Calculated properties

Within a photodiode's simulation (drift-diffusion from r²SCAN+rVV10 and HSE06, with an input set by hand), tetragonal barium tritelluride in #113 (wavelength: 980, thickness: 1500, diameter: 20, bias: 2, gap: HSE06, bands: hse06, hole mobility: 40) (remark: with an input set by hand; for evenly absorbed light, since the calculation absorbs none) is found to have a photodetector bandwidth of 2.08 GHz and a photodiode saturation current density of 683.6 A/cm². cubic Cs2TlMoF6(111) surface in #225 was studied in r²SCAN+U, where its VBM depth below vacuum equals 4.13 eV. monoclinic Zn3Te2Se in #9 was studied in strained cells' levels (r²SCAN, without spin-orbit coupling), where its hole deformation potential equals 2.1 eV. orthorhombic vanadium monoboride in #62 (spin-orbit: if heavy) was studied in r2SCAN meta-GGA, where its r2SCAN square-wire resistivity ρ (w = 8 nm, T = 300 K, any SOC correction included) equals 25.3 μΩ-cm. Ti4MoC4N in R-3m was studied in r²SCAN+rVV10, where its mass density equals 5.82 g/cm3, its formation energy with respect to competing phases equals 58 meV atom⁻¹, its cohesive energy of the solid equals 7.17 eV per atom and its density of states at the Fermi level equals 0.33 per eV per atom. Sc2CoGeSi in C2/m was studied in r2SCAN meta-GGA, where its mass density equals 5.05 g/cm3, its formation energy with respect to competing phases equals 3 meV atom⁻¹, its cohesive energy of the solid equals 5.09 eV per atom and its density of states at the Fermi level equals 0.54 per eV per atom. tetragonal KAgSn3(100) surface in #107 was studied in r2SCAN meta-GGA, where its surface energy γ equals 0.42 J m-2. trigonal barium antimonate(0001) surface in #162 was studied in r2SCAN meta-GGA, where its VBM depth below vacuum equals 4.64 eV. Within r2SCAN meta-GGA, cubic hafnium phosphide in #225 is found to have a formation enthalpy of -1.36 eV per atom. Within derived from Eliashberg theory (on r²SCAN's linear response, with PBEsol's spin-orbit correction), La5SbTe4 in I4/mmm is found to have a depairing current density J_d of the defect-free crystal of 0.00 MA/cm². Within r2SCAN meta-GGA, Ca3Cu4Zn4 in Immm is found to have a mass density of 5.23 g/cm3, a formation energy with respect to competing phases of 69 meV atom⁻¹, a cohesive energy of the solid of 2.68 eV per atom and a density of states at the Fermi level of 0.38 per eV per atom. alpha-Bi2O2(SeO3) (gap: HSE06, wavelength: 589, thickness: 500) was studied in an independent-particle absorption spectrum with spin-orbit coupling (r²SCAN, with HSE06's shift), where its calculated absorption onset relative to the band gap with spin–orbit coupling equals 0.14 eV, its n(589 nm) with SOC equals 2.28 and its double refraction at a wavelength of 589 nm with spin-orbit effects included equals 0.098. Within r²SCANh, LaTa3O9 in Pnma (remark: without LO-TO splitting) is found to have a highest phonon wavenumber at q = 0 (without LO–TO splitting) of 920 cm-1. Experiment gives PdSe (P42/mbc) a volume of 19.50 Å³/atom (153 K, diffraction). tetragonal palladium(II) selenide in #84 was studied in r²SCAN+rVV10, where its mean atomic volume equals 19.8 Å3/atom. Mg2GeS4 in Pnma was studied in HSE06 hybrid DFT, where its calculated band gap equals 3.48 eV. Within r²SCANh, rhombohedral Li2Ta4O11 in #167 (remark: without LO-TO splitting) is found to have a highest phonon wavenumber at q = 0 (without LO–TO splitting) of 910 cm-1.